DFT results

Cd$_{4}$ZnTe$_{5}$ in Cm, neutral tellurium vacancy (V$_{\mathrm{Te}}$) (site 1 of 5), vs. pure elements, 30 atoms/cell / hybrid DFT (HSE06) (remark: doubtful: it includes the strain energy of another functional's geometry) / formation energy: 2.85 eV
Ta$_{2}$W$_{4}$Ga$_{5}$B$_{3}$ in C2 / DFT (PBEsol) / formation energy: 0.14 eV per atom
PtPd$_{6}$Cu in Fm$\bar{3}$m, neutral copper vacancy (V$_{\mathrm{Cu}}$), calculated in a cell of 32 atoms / DFT (PBEsol) / density of states within about 0.4 eV of the Fermi level: 1.376 states/eV per atom
SnSeO$_{5}$ in C2/c / DFT (r2SCAN) / mean electron effective mass: 0.45 electron masses
ThZrTiO$_{6}$ in Cm, (010) surface, 7.8 Å thick film / hybrid DFT (HSE06) / ionization potential: 7.13 eV
CoNiV$_{4}$Se$_{8}$ in P$\bar{1}$ / PBEsol+DMFT / largest lasting moment of a d shell in the paramagnet: 0.699 μB / largest instantaneous moment of a d shell: 1.985 μB / mass enhancement of the quasiparticles: 1.798
LaTaN$_{2}$O in Pmc2$_{1}$, phosphorus substitutional on nitrogen (P$_{\mathrm{N}}$) (4-fold site), on 1 of 16 sublattice sites / hybrid DFT (HSE06) / theoretical widest gap near the Fermi level: 1.639 eV / theoretical gap between filled and empty levels: 1.639 eV [experiment: undoped LaTaN2O (C2/m): band gap = 1.99 eV (powder, diffuse reflectance)]
Cs2InBr4Cl in I4mm / TPSS (remark: doubtful: it includes the strain energy of another functional's geometry) / energy of mixing from Cs2InCl5 and Cs2InBr5 in the I4mm structure: 0.986 meV/atom
Mg$_{4}$CuZn, thin (100)-oriented layer, with a thickness of about 13 Å / hybrid DFT (HSE06) / density of states within about 0.2 eV of the Fermi level: 0.354 states/eV per atom
GaAl$_{2}$As$_{2}$Sb in Imm2, (010) surface, 18.5 Å thick film / EV93 / electron affinity: 3.60 eV
Ag$_{2}$SnTe$_{3}$ in Cmc2$_{1}$ / HISS / theoretical smallest direct gap: 0.963 eV / hole mass (harmonic mean over directions): 0.574 m_e
KSnBr$_{3}$ (potassium tin tribromide) in Cmcm, neutral tin on the bromine site (Sn$_{\mathrm{Br}}$) (next to 2 Sn), calculated in a cell of 30 atoms / DFT (PBEsol) (remark: doubtful) / net spin moment of the cell: 0.500 μB / largest spin moment on one atom: 0.116 μB